Calculated properties

Cd3MgS2Te2 (Pmm2) / DFT (r2SCAN) / computed minimum direct band gap: 1.274 eV
cubic strontium titanium trioxide, (111) in-plane biaxial strain of -2.4% / DD-r2SCANH / computed minimum direct band gap: 4.076 eV; vs experimental value: unstrained SrTiO3 (cubic perovskite, Pm-3m): smallest direct gap = 3.77 eV (single crystal, 300 K, spectroscopic ellipsometry)
lead monosulfide (Amm2), under biaxial strain of +1.5% in the (001) plane, other dimensions fixed / hybrid DFT (HSE06) / computed minimum direct band gap: 1.353 eV / E(ε) − E(0): 0.940 meV/atom / mean in-plane stress σ∥ (positive = tensile): 0.393 GPa; vs experimental value: unstrained PbS (rocksalt, Fm-3m): smallest direct gap = 0.41 eV (300 K, direct)
GaSF (Amm2) / r2SCAN+D4 / computed minimum direct band gap: 3.098 eV
C8H7ClO2Ru (P-1) / optB88-vdW / computed minimum direct band gap: 2.632 eV
barium metasilicate (P212121), (100) in-plane biaxial strain of -1.2% / DFT (r2SCAN) / computed minimum direct band gap: 5.544 eV
YSc4InN6 (P3m1) / GW (G0W0 from HSE06) / computed minimum direct band gap: 2.338 eV
CaVNO2 (I4/mcm), using the CaTaNO2 cell parameters / hybrid DFT (HSE06) (remark: doubtful) / computed minimum direct band gap: 0.517 eV